DFT results

formula; space group; case; functional; remark; result; measured
H2SO4; C2/c; at 1.5 GPa; r2SCAN+D3(BJ); -; "unit-cell parameter b 4.421 Å; volumetric mass density 2.373 g/cm3; mean nearest-neighbor separation 1.183 Å; maximum first-shell bond length around oxygen 1.429 Å"; H2SO4 (C2/c): a = 8.181, b = 4.696, c = 8.563 Å (113 K, diffraction, on the paper's own axes)
Zn3Al; C2/m; +2% biaxial strain in the (010) plane; r²SCAN; doubtful: the k-mesh, or the interpolation on it, may be too coarse; "unit-cell parameter b 2.834 Å; volumetric mass density 6.144 g/cm3; maximum first-shell bond length around zinc 2.834 Å; lattice strain perpendicular to the (010) planes -2.842 %"; -
orthorhombic BiNO2F6; Cmmm; at a pressure of 3 GPa; HSE06+D3; -; "unit-cell parameter b 6.665 Å; c 5.656 Å; volumetric mass density 4.742 g/cm3; mean nearest-neighbor separation 1.726 Å; minimum distance from Bi to its nearest neighbors 1.975 Å; maximum first-shell bond length around bismuth 1.994 Å"; -
monoclinic lead oxide (PbO2); C2/m; at a pressure of 3 GPa; r²SCAN; -; "unit-cell parameter b 3.397 Å; c 4.768 Å; volumetric mass density 9.611 g/cm3; mean nearest-neighbor separation 2.145 Å; minimum distance from Pb to its nearest neighbors 2.130 Å; maximum first-shell bond length around lead 2.236 Å"; PbO2 (tetragonal, P42/mnm) at ambient pressure: density = 9.37 g/cm³
Si5GeS12; C2; -; r²SCAN; doubtful: two programs disagree under PBEsol; unit-cell parameter b 7.774 Å; -
monoclinic strontium calcium gold silicide (Sr2CaAu3Si6); C2/m; -; GGA-PBEsol; doubtful; unit-cell parameter b 12.47 Å; -
orthorhombic Ca-La-Pd compound CaLaPd; Cmcm; -; r²SCAN; doubtful: two programs disagree under PBEsol; unit-cell parameter b 21.74 Å; -
monoclinic thallium gold iodide (TlAuI2); C2/m; +1% [001] uniaxial strain; r²SCAN; -; "unit-cell parameter b 6.181 Å; c 6.434 Å; volumetric mass density 6.442 g/cm3; mean nearest-neighbor separation 2.737 Å; minimum distance from I to its nearest neighbors 2.576 Å; maximum first-shell bond length around iodine 2.576 Å"; -
monoclinic AlGaCaSe2S2; P21; under biaxial strain of -0.8% in the (010) plane; r²SCAN; doubtful: two programs disagree under PBEsol; "unit-cell parameter b 7.679 Å; minimum distance from Ga to its nearest neighbors 2.271 Å; lattice strain perpendicular to the (010) planes 0.413 %"; -
monoclinic calcium vanadium oxide (CaV2O6); C2/m; -0.5% [001] uniaxial strain; r²SCAN; -; "unit-cell parameter b 3.640 Å; c 7.098 Å; volumetric mass density 3.100 g/cm3; mean nearest-neighbor separation 1.774 Å; minimum distance from O to its nearest neighbors 1.621 Å; maximum first-shell bond length around oxygen 1.983 Å"; CaV2O6 (C2/m): a = 10.063, b = 3.674, c = 7.04 Å (powder, synchrotron X-ray diffraction, on the paper's own axes)
orthorhombic Sn3S2Se; Cmcm; -; r²SCAN; doubtful; unit-cell parameter b 18.02 Å; -
orthorhombic Au2TeS; Cmc21; -; GGA-PBEsol; doubtful; unit-cell parameter b 12.17 Å; -